DFT results

Q: What does PBEsol give for a tin dopant on a gallium site (site 3 of 3) in ordered In<sub>0.25</sub>Ga<sub>0.75</sub>N (space group P3m1, no. 156) (sublattice concentration 1/12)?
A: The unit-cell edge length a is 3.285 Å, the lattice parameter c is 10.83 Å, the average nearest-neighbor distance at the 4-coordinate dopant site is 2.077 Å and the relative change in volume per atom is 2.411 %.

Q: What does r2SCAN give for a vanadium dopant on a molybdenum site in W<sub>2</sub>MoSi<sub>6</sub> (space group C222, no. 21) (sublattice concentration 1/4)?
A: The unit-cell edge length a is 4.583 Å, the b-axis length is 7.950 Å, the lattice parameter c is 6.558 Å, the average nearest-neighbor distance at the 10-coordinate dopant site is 2.576 Å and the relative change in volume per atom is -0.511 %.

Task: estimate the PBE result for substitutional palladium in fcc Ir (sublattice concentration 1/27).
Answer: unit-cell edge length a 3.874 Å, average nearest-neighbor distance at the 12-coordinate dopant site 2.760 Å and relative change in volume per atom 0.153 %

Q: What does PBE give for InHF<sub>2</sub> (space group P4/mmm, no. 123)?
A: The unit-cell edge length a is 4.254 Å and the lattice parameter c is 3.709 Å.

Task: estimate the r2SCAN result for a cadmium dopant on a silver site in Cs<sub>2</sub>YAgF<sub>6</sub> (space group Fm-3m, no. 225) (sublattice concentration 1/4).
Answer: unit-cell edge length a 9.267 Å, average nearest-neighbor distance at the 6-coordinate dopant site 2.481 Å and relative change in volume per atom 1.456 %

Q: What does r2SCAN+rVV10 give for P substituting for Se (site 7 of 7) in W4Se7Te (space group P3m1) (1 in 21)?
A: The unit-cell edge length a is 3.336 Å, the lattice parameter c is 26.41 Å, the average nearest-neighbor distance at the 3-coordinate dopant site is 2.411 Å and the relative change in volume per atom is -0.595 %.

Task: estimate the r2SCAN result for an indium dopant on a titanium site in ThTi<sub>2</sub>O<sub>6</sub> (space group C2/c, no. 15) (12.5% In substitution).
Answer: unit-cell edge length a 10.86 Å, b-axis length 8.649 Å, lattice parameter c 5.249 Å, average nearest-neighbor distance at the 6-coordinate dopant site 2.129 Å and relative change in volume per atom 1.658 %

Task: estimate the PBE result for cubic NiAs<sub>2</sub>.
Answer: unit-cell edge length a 5.796 Å
Experiment gives NiAs2 (Pa-3) a = 5.763 Å (pyrite, 298 K).

Task: estimate the PBE+D3(BJ) result for a selenium dopant on a sulfur site (site 1 of 3) in Hf<sub>2</sub>ZrS<sub>6</sub> (space group P-3m1, no. 164) (sublattice concentration 1/24).
Answer: unit-cell edge length a 3.619 Å, lattice parameter c 17.28 Å, average nearest-neighbor distance at the 3-coordinate dopant site 2.663 Å and relative change in volume per atom 0.619 %

Q: What does PBEsol give for S substituting for N in wurtzite GaN (space group P63mc) (1 in 18)?
A: The unit-cell edge length a is 3.223 Å, the lattice parameter c is 5.270 Å, the average nearest-neighbor distance at the 4-coordinate dopant site is 2.276 Å and the relative change in volume per atom is 4.351 %.

Task: estimate the PBE+D3(BJ) result for a silver dopant on a copper site in ordered CuCl<sub>0.5</sub>Br<sub>0.5</sub> (space group P4<sub>2</sub>cm, no. 101) (sublattice concentration 1/16).
Answer: unit-cell edge length a 3.899 Å, lattice parameter c 11.98 Å, average nearest-neighbor distance at the 2-coordinate dopant site 2.479 Å and relative change in volume per atom 1.385 %

Q: What does PBEsol give for TiPtSi (space group F-43m, no. 216)?
A: The unit-cell edge length a is 5.841 Å, the theoretical density is 9.033 g/cc, the nearest-neighbor distance averaged over all atoms is 2.529 Å and the mean bond length at the Si site for 4-fold coordination is 2.529 Å.

Task: estimate the PBE result for a nitrogen dopant on an oxygen site (site 1 of 8) in MoCr<sub>3</sub>O<sub>8</sub> (space group Pm, no. 6) (12.5% N substitution).
Answer: unit-cell edge length a 4.880 Å, b-axis length 2.905 Å, lattice parameter c 9.538 Å, average nearest-neighbor distance at the 3-coordinate dopant site 1.891 Å and relative change in volume per atom 0.726 %

Task: estimate the PBE result for Ga<sub>5</sub>AlP<sub>3</sub>Sb<sub>3</sub> (space group P3m1, no. 156).
Answer: unit-cell edge length a 4.131 Å and lattice parameter c 20.48 Å

Task: estimate the PBEsol result for Ti<sub>2</sub>AlC MAX phase (space group P6<sub>3</sub>/mmc, no. 194).
Answer: unit-cell edge length a 3.038 Å and lattice parameter c 13.64 Å
Experiment gives Ti2AlC (P63/mmc) a = 3.058, c = 13.649 Å (polycrystal).

Task: estimate the PBEsol result for rosiaite-type SrSb<sub>2</sub>O<sub>6</sub>.
Answer: unit-cell edge length a 5.304 Å and lattice parameter c 5.378 Å
Experimentally, it has a = 5.272, c = 5.366 Å (294 K, diffraction).